Compound & Space group & System & expt. & Theory & Remark & Result \\
\hline
alpha-NbO$_{2}$ & I4$_{1}$/a, No. 88 & (001) in-plane biaxial strain of +0.5% & unstrained NbO2 (I41/a): volume = 11.59 Å³/atom (diffraction) & HSE06 & - & volume 11.7 Å³/atom \\
NbCr$_{5}$ & Cmmm, No. 65 & - & - & SevenNet-l3i5 (machine-learned potential) & - & lowest optical phonon at the zone centre (negative if imaginary) 101.0 cm⁻¹ \\
Cd$_{3}$Be$_{5}$S$_{4}$Se$_{4}$ & P3m1, No. 156 & - & - & sX-LDA & - & computed band gap 1.36 eV \\
RbNa2Au3BiP & R3m & - & - & mBEEF & - & volume 26.0 Å³/atom \\
YPtAlGe & Cmcm, No. 63 & (001) in-plane biaxial strain of -1.5% & - & PET-OMAD-S (machine-learned potential) & - & energy relative to the unstrained cell 3.058 meV/atom; mean in-plane stress, positive in tension -1.770 GPa \\
orthorhombic SiS2 & Ibam & +2% uniaxial strain along [001] & - & HSE06+D3 & - & computed smallest direct gap 4.512 eV; energy relative to the unstrained cell 4.163 meV/atom; uniaxial stress, positive in tension 2.608 GPa \\
CoCu$_{2}$Al$_{3}$ & P4/mmm, No. 123 & - & - & SevenNet-0 (machine-learned potential) & doubtful: it relaxed to a cell whose proportions differ from the given one's by over 8%; without LO-TO splitting & highest zone-center phonon 305 cm-1 \\
CaAu5 & P6/mmm & - & - & SCAN+rVV10 & - & formation energy -0.48 eV/atom \\
HfGe$_{3}$ & Cmcm, No. 63 & - & - & r2SCAN & - & density of states within about 0.2 eV of the Fermi level 0.268 states/eV per atom \\
Ti$_{2}$IrPtNi$_{2}$Tl$_{2}$ & P$\bar{4}$m2, No. 115 & - & - & PET-OMat-S (machine-learned potential) & - & volume 16.1 Å³/atom \\
PbS & I4/mmm, No. 139 & - & PbS (Fm-3m): volume = 25.91 Å³/atom (150 K, diffraction) & rev-vdW-DF2 & - & volume 26.5 Å³/atom \\
AgInTeSe & Pc, No. 7 & P1 atomic arrangement with 50% mixed pairs & - & PBEsol & - & energy relative to the I212121 order 3.819 meV/atom \\
C$_{10}$H$_{16}$N$_{4}$O$_{4}$ & P2$_{1}$/c, No. 14 & - & - & rVV10 & - & electron effective mass 4.94 m_e \\
La$_{2}$Ni$_{2}$SnSiAs$_{2}$ & P4mm, No. 99 & - & - & r2SCAN & - & density 6.622 g/cm³; mean distance to the nearest neighbour 2.575 Å; lattice constant a 4.208 Å; lattice constant c 9.798 Å; mean distance from the As site to its first shell of neighbours 2.917 Å \\
LiPd2Sb & Fm-3m & - & - & r2SCAN & - & volume 15.8 Å³/atom \\
Ga5Al3N4Sb4 & R3m & - & - & r2SCAN & - & density 5.649 g/cm³; mean distance to the nearest neighbour 2.368 Å; lattice constant a 3.173 Å; lattice constant c 98.38 Å; mean distance from the Sb site to its 4 nearest neighbours 3.058 Å \\
Zn$_{5}$Hg$_{2}$Se$_{7}$ & R3m, No. 160 & - & - & r2SCAN & - & electron effective mass 0.07 m_e \\
HgSiS & P3m1 & - & - & rev-vdW-DF2 & - & bulk modulus 24 GPa \\
C$_{3}$Cl$_{3}$N$_{3}$ & C2/c, No. 15 & under 8 GPa & - & HSE06+D3 & doubtful & hole mass (harmonic mean over directions) 1.312 m_e \\
Au$_{2}$CuPbS$_{4}$ & I$\bar{4}$2m, No. 121 & - & - & rMS-RPBEl & - & density of states within about 0.2 eV of the Fermi level 0.603 states/eV per atom \\
K3TaSeTe3 & R3m & +0.5% uniaxial strain along [0001] & - & r2SCAN & - & hole mass (harmonic mean over directions) 0.710 m_e \\
AgAlTe$_{2}$ & Pmn2$_{1}$, No. 31 & - & - & WC & doubtful: it includes the strain energy of another functional's geometry & energy relative to the I-42d order 76.24 meV/atom \\
Cs2KVBr6 & Fm-3m & spins alternating (001) planes & - & LDA & doubtful: it includes the strain energy of another functional's geometry & energy relative to the ferromagnetic start 25.67 meV per V atom \\
In$_{2}$Al$_{2}$BP$_{5}$ & Cm, No. 8 & (010) in-plane biaxial strain of -1.2% & - & PET-MAD-S 1.6 (machine-learned potential) & - & volume 20.0 Å³/atom \\